Simulation summary

We ran r²SCAN on Y2Ni8Zn9 (R-3m) and found that its atomic volume is 13.7 Å3/atom.

When TbSI (Cmcm, orthorhombic) is calculated with PBE, the atomic volume is 41.0 Å3/atom.

We ran PBE on CaAuBi (F-43m) and found that its atomic volume is 28.2 Å3/atom. In experiments on it, the volume is 26.80 Å³/atom (diffraction).

When FrAlHBr3 (P212121, orthorhombic) is calculated with HSE06+D3, the atomic volume is 31.5 Å3/atom.

When SmPtSn (P-62m, hexagonal) is calculated with PBE, the atomic volume is 22.8 Å3/atom.

When V3Pt (P4/mmm, tetragonal) is calculated with r²SCAN, the atomic volume is 13.8 Å3/atom. In the lab, V3Pt (Pm-3n) shows a volume of 13.95 Å³/atom (diffraction).

When Li2BaSrH6 (P4/mmm, tetragonal) is calculated with r²SCAN, the atomic volume is 11.9 Å3/atom.

We ran r2SCAN+rVV10 on Nd2BC (C2/m, monoclinic) and found that its atomic volume is 21.8 Å3/atom.